DFT results

Ac1 Hg1 I1 O6 [P312]
functional: MACE-MPA-0 (machine-learned potential)
average volume per atom: 16.1 Å3/atom

Ba2 Bi2 O2 Te3 [C2/m]
functional: optB86b-vdW
remark: doubtful: it includes the strain energy of another functional's geometry
E_form: -1.50 eV atom⁻¹

tin(IV) oxide (SnO2) [Cc]
functional: HSE
lattice parameter a: 5.767 Å
unit-cell parameter b: 10.11 Å
lattice constant c: 9.619 Å
crystallographic density Dx: 3.572 g/cm3
mean nearest-neighbor separation: 1.926 Å
β (conventional cell): 90.94 °
experiment: SnO2 (tetragonal, hexagonal or orthorhombic): density 6.95 g/cm³

Ag1 Rh1 S2 [R-3m]
functional: TASK
effective mass of electrons: 0.31 m_e

B1 In2 P3 [I-4m2]
functional: PBEsol on HSE06 bands+SOC
hole mobility in the ab plane at 300 K: 276.3 cm²/(V s)
hole drift mobility μp (∥ c, T = 300 K): 278.4 cm²/(V s)
μh (strain-plane average, 300 K): 276.3 cm²/(V s)
300 K hole mobility in the direction normal to the strained plane: 278.4 cm²/(V s)

Mg1 Mn1 Sn1 [P4/nmm]
functional: GGA-PBEsol
remark: without LO-TO splitting
maximum zone-center phonon frequency (no LO-TO splitting): 258 1/cm

S6 Sn1 Ti1 Zr1 [P3m1], uniaxial [11-20] strain of -2%
functional: HSE06+D3(BJ)
average volume per atom: 20.1 Å3/atom

ordered In0.8Ga0.2As0.2Sb0.8 [R3m]
functional: GGA-PBEsol
bulk elastic modulus: 46 GPa

ordered Mg0.5Zn0.5Se0.75Te0.25 [Pm]
functional: GGA-PBEsol
remark: without LO-TO splitting
maximum zone-center phonon frequency (no LO-TO splitting): 302 1/cm

B2 In1 P4 Sc1 [I-42m]
functional: HSE
theoretical VBM–CBM gap: 0.62 eV

As4 Be1 Ge2 Mg1 [I-42m]
functional: vdW-DF3-opt2
remark: doubtful: it includes the strain energy of another functional's geometry
E_form: -0.17 eV atom⁻¹

Cl4 Cs2 O2 Ru1 [I4/mmm]
functional: GGA-PBEsol
average volume per atom: 28.3 Å3/atom

Lu1 Pd1 [Cmcm], at the lattice parameters of YPd
functional: HSE
remark: without LO-TO splitting
maximum zone-center phonon frequency (no LO-TO splitting): 128 1/cm

hexagonal gadolinium sesquioxide, +2.25% [1-100]/[0001] shear strain
functional: MACE-MPA-0 (machine-learned potential)
E_strain: 1.444 meV atom⁻¹
shearing stress: 1.426 GPa

Cu4 In1 Y1 [F-43m]
functional: GGA-PBEsol
E_form: -0.30 eV atom⁻¹

B2 La1 Os2 [Fddd]
functional: r²SCAN
theoretical VBM–CBM gap: 0.00 eV

Al3 As1 In4 N6 [R3m]
functional: HSE
E_form: -0.32 eV atom⁻¹

Mg2SiO4 [Cmc21], +1.2% biaxial strain in the (001) plane
functional: HSE06+BSE
n at 589 nm including e–h interaction: 1.807
experiment: unstrained Mg2SiO4 (olivine): refractive index 1.651 (at 589 nm, mean index)

4H-germanium, uniaxial [11-20] strain of -0.8%
functional: GFN1-xTB (tight binding)
lowest q = 0 optical phonon frequency ν_opt (minus sign if imaginary): 41.16 1/cm

yuanjiangite (AuSn)
functional: BLYP
average volume per atom: 26.2 Å3/atom
experiment: volume 22.35 Å³/atom (diffraction)

Mn1 O6 Pd2 Pt1 [Cmmm], (001)-plane biaxial strain: -0.75%
functional: r²SCAN
electronic DOS in a window of about ±0.2 eV centered on the Fermi energy: 0.346 states/eV per atom
spin polarization near EF: 5.29 %
maximum local spin moment: 4.151 μB
E_strain: 0.916 meV atom⁻¹
average in-plane normal stress (+ tensile, − compressive): -1.958 GPa

ordered MgSn0.5Si0.5O3 [C2/m]
functional: rigid-ion Morse (force field)
remark: doubtful: the cell and its end members may not have kept one structure
ΔE_mix vs. Cmcm MgSiO3 and Cmcm MgSnO3: 27.19 meV atom⁻¹

Ga2 S1 Se1 Te1 [Cc]
functional: r²SCAN
E_form: -0.62 eV atom⁻¹

Hf1 Pt1 S6 Zr1 [Cm]
functional: BLYP
remark: doubtful: it includes the strain energy of another functional's geometry
E_form: -1.19 eV atom⁻¹